DFT results

At the PBE+D3(BJ) level, In₄Al₂P₅Sb (No. 6) (-1.5% uniaxial strain along [001]) shows a calculated band gap of 0.30 eV.
According to HSE06, SbAl₂NP₂ (No. 119) has a calculated band gap of 0.00 eV.
According to PBEsol, Ca₃Zn₄Sb₄ (No. 71) has a calculated band gap of 0.00 eV.
According to HSE06, a sheet of WMoO₆ has a calculated band gap of 2.39 eV.
According to RPBE, InGa3Al2N6 (Cm) has a calculated band gap of 1.96 eV.
At the LDA (VWN) level, Yb₂SO (No. 123) (+2% biaxial strain in the (001) plane) shows a calculated band gap of 0.00 eV.
According to PW91, alpha-elemental tin (No. 227) has a calculated band gap of 0.00 eV. Measurements on Sn (Fd-3m) find a band gap of 0 eV (at an unstated temperature).
According to HSE06@PBE, AlB₃N₂P₂ (No. 25) has a calculated band gap of 1.12 eV.